DFT results

| Compound | Space group | System | expt. | Method | Remark | Result |
|---|---|---|---|---|---|---|
| rhombohedral IrAl<sub>3</sub> | #166 | - | - | LDA | - | density of states within about 0.2 eV of the Fermi energy 0.398 states/eV per atom |
| C49 TiSi2 | Cmcm | (100) surface, 3.5 Å film | - | LDA | - | density of states within about 0.2 eV of the Fermi energy 1.142 states/eV per atom |
| NdLaTe6 | Amm2 | - | - | PBE+D3(BJ) | - | density of states within about 0.2 eV of the Fermi energy 0.374 states/eV per atom; spin polarization P close to the Fermi level 33.25 %; maximum local spin moment 3.163 Bohr magnetons |
| (0001) trigonal PtAu<sub>2</sub>Cu<sub>9</sub> surface | #164 | 6.4 Å slab | - | PBEsol | doubtful | density of states within about 0.2 eV of the Fermi energy 0.467 states/eV per atom |
| CoNi2 | P-3m1 | - | - | PBEsol | - | density of states within about 0.2 eV of the Fermi energy 1.185 states/eV per atom; average Fermi velocity 3.086 10⁵ m/s; spin polarization P close to the Fermi level -73.54 %; maximum local spin moment 1.667 Bohr magnetons |
| FePt2Ni | Pmmm | - | - | PBEsol | - | density of states within about 0.2 eV of the Fermi energy 1.074 states/eV per atom; average Fermi velocity 3.153 10⁵ m/s; spin polarization P close to the Fermi level -30.90 %; G<sub>Hill</sub> 105.2 GPa; E<sub>VRH</sub> 275.3 GPa; maximum local spin moment 2.940 Bohr magnetons |
| FeSe | - | (10-10) film, about 10 Å thick, with Te for the outermost Se | - | PBE | - | density of states within about 0.2 eV of the Fermi energy 1.107 states/eV per atom; spin polarization P close to the Fermi level -40.52 %; maximum local spin moment 2.011 Bohr magnetons |
| CrCo2 | I4/mmm | (100) surface, 9.8 Å film | - | PBEsol | doubtful | density of states within about 0.2 eV of the Fermi energy 1.682 states/eV per atom |
| FeB | Pnma | - | ordered moment = 1.1 μB (for Fe, 4 K, magnetisation) | LDA | - | density of states within about 0.2 eV of the Fermi energy 0.813 states/eV per atom; spin polarization P close to the Fermi level -78.74 %; maximum local spin moment 1.070 Bohr magnetons |
| rhombohedral InGaTe<sub>2</sub> | #166 | - | - | PBEsol | - | density of states within about 0.2 eV of the Fermi energy 0.420 states/eV per atom; average Fermi velocity 9.417 10⁵ m/s |
| (1 1 1) fluorite-type cobalt disilicide surface | - | 9.2 Å slab | - | PW91 | - | density of states within about 0.2 eV of the Fermi energy 0.652 states/eV per atom |
| (11-20) rhombohedral CuZn surface | #166 | 7.8 Å slab | - | PBEsol | - | density of states within about 0.2 eV of the Fermi energy 0.281 states/eV per atom |
| (10-10) hexagonal Ta<sub>2</sub>ZrN<sub>3</sub> surface | #189 | 4.6 Å slab | - | optB88-vdW | - | density of states within about 0.2 eV of the Fermi energy 0.525 states/eV per atom |
| (0 0 1) MoAlB MAB phase surface | #63 | 9.3 Å slab | - | PBE | - | density of states within about 0.2 eV of the Fermi energy 0.437 states/eV per atom |
| (11-20) rhombohedral AlCu surface | #166 | 8.3 Å slab | - | r2SCAN | - | density of states within about 0.2 eV of the Fermi energy 0.416 states/eV per atom |
| VTaSe4 | Cmmm | (010) surface, 8.9 Å film | - | PBE | - | density of states within about 0.2 eV of the Fermi energy 0.687 states/eV per atom; spin polarization P close to the Fermi level 80.08 %; maximum local spin moment 1.612 Bohr magnetons |